Q: What does WC give for ordered Ga0.5Al0.5N [P3m1] (in the unit cell of InAlN2)?
A: The calculated Eg^dir is 1.428 eV.

Q: What does PBE give for Co2Si [Pnma] (treated as non-magnetic)?
A: The a is 4.869 Å, the cell length b is 3.701 Å, the c-axis length is 7.053 Å, the density is 7.625 g cm⁻³ and the mean nearest-neighbor separation is 2.304 Å.
When Co2Si (Pnma) is measured, a = 4.918, b = 3.738, c = 7.109 Å (diffraction, on the paper's own axes) and the density is 7.28 g/cm³ (273 K).

Q: What does PBE give for hcp Mg [P63/mmc] (P = 1 GPa)?
A: The V/N is 22 A^3/atom.
As measured, Mg (P63/mmc) at ambient pressure has a volume of 23.79 Å³/atom (diffraction).

Q: What does PBE give for a sheet of PtSe2?
A: The VBM depth below vacuum is 5.7 eV.

Task: estimate the PBE result for TiTaNb5Ru7 [Amm2] (+1% [100] uniaxial strain).
Answer: V/N 16 A^3/atom

Task: estimate the rev-vdW-DF2 result for MgO [P4/mmm].
Answer: V/N 16 A^3/atom
When MgO (Fm-3m) is measured, the volume is 9.35 Å³/atom (300 K, diffraction).

Q: What does r2SCAN give for TiVO4 [P-421m] (-3% [001] uniaxial strain)?
A: The average DOS within approximately ±0.4 eV of the Fermi level is 0.335 states/eV per atom, the spin polarisation near the Fermi level is 98.83 % and the largest on-site spin moment is 0.776 Bohr magnetons.

Task: estimate the PBEsol result for Sn2PO4Cl [Ama2] (+0.8% biaxial strain in the (001) plane) (remark: doubtful).
Answer: electron effective mass m* 0.57 m0